Task: estimate the revPBE+D3(BJ) result for In2NaSr in Fm-3m, no. 225.
Answer: theoretical band gap 0.0 eV

Q: What does PBE give for AlP4Sb3 in Pmm2, no. 25?
A: The theoretical band gap is 0.0 eV.

Task: estimate the PBE result for an atomically thin sheet of Al2SSe (2L, θ = 180°, Se atop S).
Answer: theoretical band gap 1.8 eV

Q: What does LDA (VWN) give for a sheet of TaSe2 (two layers, turned 180°, Se over Se)?
A: The theoretical band gap is 0.0 eV.

Q: What does RPBE give for Y2TaNbO8 in P-4m2 (1 + 1 superlattice)?
A: The theoretical band gap is 1.9 eV.

Q: What does LDA give for Ga2AsP in P2/m (1 + 1 superlattice)?
A: The theoretical band gap is 0.3 eV.
In the lab, GaP0.5As0.5 (alloy, F-43m) shows a band gap of 2.05 eV.

Q: What does r2SCAN give for rock-salt TiN in Fm-3m?
A: The theoretical band gap is 0.0 eV.
In experiments on TiN (Fm-3m), the band gap is 0 eV (rock-salt (B1), a metal, no gap).

Q: What does WC give for cubic perovskite Br3CdCs?
A: The theoretical band gap is 0.6 eV.
Experiment gives Br3CdCs (P63/mmc) an optical gap of 4.1 eV (experimental value quoted from earlier work).

Q: What does PBEsol give for GePtZr in F-43m, no. 216?
A: The theoretical band gap is 1.2 eV.

Task: estimate the PW91 result for O6Sr2TiZr in P4/mmm, no. 123 (periodic 2/2 multilayer).
Answer: theoretical band gap 1.9 eV

Task: estimate the HSE03 result for an atomically thin sheet of C2NbSb (2L, θ = 180°, Sb atop C).
Answer: theoretical band gap 0.6 eV

Task: estimate the HSE06 result for an atomically thin sheet of InTe.
Answer: theoretical band gap 2.2 eV

Q: What does LDA give for PbGeZn2O4 in P4mm (1 + 1 superlattice)?
A: The theoretical band gap is 1.1 eV.

Task: estimate the PBE result for Hf2TaNbC2N2 in R3m (2 + 2 superlattice).
Answer: theoretical band gap 0.0 eV

Task: estimate the r2SCAN result for RuSi2 in Fm-3m, no. 225.
Answer: theoretical band gap 0.0 eV

Q: What does PW91 give for an atomically thin sheet of STaTe (parallel bilayer, S-on-Ta stacking)?
A: The theoretical band gap is 0.0 eV.